{"compound": "cubic silver difluoride (AgF2)", "space_group": "Fm-3m", "method": "LDA", "remark": "doubtful: it includes the strain energy of another functional's geometry", "E_f [eV atom⁻¹]": -1.08, "measured": "AgF2 (Pbca): formation enthalpy = -360 kJ/mol (298 K)"}
{"compound": "monoclinic FePd3B4", "space_group": "Cm", "method": "PBEsol", "N(E) within ~0.2 eV of E_F [states/eV per atom]": 0.315}
{"compound": "PtNi3SiGe3", "space_group": "Pm", "method": "PBE", "N(E) within ~0.2 eV of E_F [states/eV per atom]": 0.324}
{"compound": "chalcopyrite zinc germanium arsenide", "space_group": "I-42d", "system": "+4.5% biaxial strain in the (001) plane", "method": "PBEsol", "volume [Å^3/atom]": 23.4, "measured": "unstrained ZnGeAs2 (I-42d): volume = 22.40 Å³/atom (diffraction)"}
{"compound": "rhombohedral AgAl", "space_group": "R-3m", "system": "+2.4% uniaxial strain along [0001]", "method": "PW91", "N(E) within ~0.2 eV of E_F [states/eV per atom]": 0.335, "avg. Fermi velocity v_F [10⁵ m/s]": 10.11}
{"compound": "trigonal Au2AgSn3", "space_group": "P-3m1", "method": "PBE", "remark": "doubtful: it includes the strain energy of another functional's geometry", "E_f [eV atom⁻¹]": -0.11}
{"compound": "Sn2HfTiO6", "space_group": "Amm2", "method": "LAK", "remark": "doubtful", "electron band mass [m0]": 1.24}
{"compound": "HfGeSiN4", "space_group": "Cm", "method": "PBEsol", "minimum optical phonon frequency ω_min at the Γ point (imaginary modes negative) [cm⁻¹]": 45.32}
{"compound": "siderite (ferrous carbonate)", "system": "on the lattice of MnCO3", "method": "r²SCAN", "max. atomic spin moment m_s [μB]": 3.680, "measured": "unstrained FeCO3 (calcite type, R-3c): ordered moment = 5 μB (for Fe, neutron diffraction)"}
{"compound": "orthorhombic TaNbP2", "space_group": "Imm2", "system": "-0.8% biaxial strain in the (001) plane", "method": "PBEsol", "volume [Å^3/atom]": 15.4}
{"compound": "cubic BZO", "system": "started as Amm2", "method": "PBE", "relative total energy (Pm-3m phase taken as zero) [meV atom⁻¹]": 0.00}
{"compound": "tetragonal strontium lanthanum gallate (SrLaGaO4)", "space_group": "I4mm", "system": "-1.5% biaxial strain in the (110) plane", "method": "PBEsol", "ε_zz (z normal to the (110) plane) [%]": 1.308}
{"compound": "tetragonal Pb2HfZrO6", "space_group": "P4/mmm", "method": "HSE06@PBE", "calculated minimum direct band gap [eV]": 3.505}
{"compound": "rhombohedral LiInSn2O6", "space_group": "R3", "method": "SevenNet-0 (machine-learned potential)", "minimum optical phonon frequency ω_min at the Γ point (imaginary modes negative) [cm⁻¹]": 130.8}
{"compound": "trigonal TaWAl10", "space_group": "P312", "system": "+2.4% uniaxial strain along [11-20]", "method": "PBE", "volume [Å^3/atom]": 16.1}
{"compound": "orthorhombic TiGeO4", "space_group": "Cmmm", "method": "PBE", "remark": "without LO-TO splitting", "top zone-centre optical mode [cm⁻¹]": 772}
{"compound": "orthorhombic AuPb4", "space_group": "Ccce", "system": "+1.8% shear strain between [100] and [001]", "method": "EAM (force field)", "strain energy E_s [meV atom⁻¹]": 0.277, "shearing stress (τ) [GPa]": 0.169}
{"compound": "BaSrZr2O6", "space_group": "P4/mmm", "system": "+1.8% shear strain between [100] and [001]", "method": "MACE-MPA-0 (machine-learned potential)", "strain energy E_s [meV atom⁻¹]": 1.111, "shearing stress (τ) [GPa]": 1.309}
{"compound": "InScSTe2", "system": "2D form, -2% biaxial strain in its plane", "method": "LDA", "remark": "doubtful", "ionization potential (IP) [eV]": 4.75}
{"compound": "tetragonal Ba2TiRuO6", "space_group": "P4/mmm", "method": "PBE", "magnetization M [μ_B/atom]": 0.04}
{"compound": "tetragonal HZO (HfZrO4)", "space_group": "P-4m2", "system": "+1.5% biaxial strain in the (001) plane", "method": "LDA", "ε_zz (z normal to the (001) plane) [%]": -0.595}
{"compound": "CoAg2Al", "space_group": "P3m1", "system": "at 10 GPa", "method": "optB86b-vdW", "N(E) within ~0.2 eV of E_F [states/eV per atom]": 0.597, "avg. Fermi velocity v_F [10⁵ m/s]": 4.243, "spin polarization near the Fermi level [%]": -15.94, "max. atomic spin moment m_s [μB]": 0.708}
{"compound": "cubic AgAu3", "space_group": "Pm-3m", "system": "on the lattice of CuAu3", "method": "r²SCAN", "minimum optical phonon frequency ω_min at the Γ point (imaginary modes negative) [cm⁻¹]": 103.1}
{"compound": "orthorhombic PdCo3", "space_group": "Cmmm", "method": "PBE", "magnetization M [μ_B/atom]": 1.37}
{"compound": "β-InGaO3", "system": "+1.6% biaxial strain in the (001) plane", "method": "PBEsol", "longest O–X distance (X = first-shell neighbor) [angstrom]": 1.888, "ε_zz (z normal to the (001) plane) [%]": -1.065}
{"compound": "Al5GaN6", "space_group": "P31m", "system": "-1.5% uniaxial strain along [0001]", "method": "PBEsol", "minimum optical phonon frequency ω_min at the Γ point (imaginary modes negative) [cm⁻¹]": 204.5, "mean clamped-ion dielectric constant": 4.722, "static refractive index n(0) averaged over directions": 2.173, "birefringence Δn (n_e − n_o)": 0.041}
{"compound": "Ni3Si", "space_group": "Pm-3m", "system": "at 10 GPa", "method": "WC", "remark": "doubtful", "N(E) within ~0.2 eV of E_F [states/eV per atom]": 0.433}
{"compound": "tetragonal PbTiO3", "space_group": "P4mm", "system": "+4.5% uniaxial strain along [110]", "method": "GW (G₀W₀@LDA)", "calculated minimum direct band gap [eV]": 3.144}
{"compound": "trigonal HfTaMoC3", "space_group": "P3m1", "system": "+4.5% shear strain between [1-100] and [11-20]", "method": "MACE-MPA-0 (machine-learned potential)", "strain energy E_s [meV atom⁻¹]": 13.28, "shearing stress (τ) [GPa]": 8.351}
{"compound": "Pt2Ni2GeSi", "space_group": "Cm", "system": "on the lattice of Pt2Pd2GeSi", "method": "LDA", "N(E) within ~0.4 eV of E_F [states/eV per atom]": 0.462}
{"compound": "Sr5As3H", "space_group": "P63/mcm", "method": "LDA", "hole effective mass m_h* harmonically averaged over directions [m0]": 0.206}
{"compound": "W3S4Se2", "system": "2D form", "method": "LDA", "remark": "doubtful", "electron band mass [m0]": 0.63}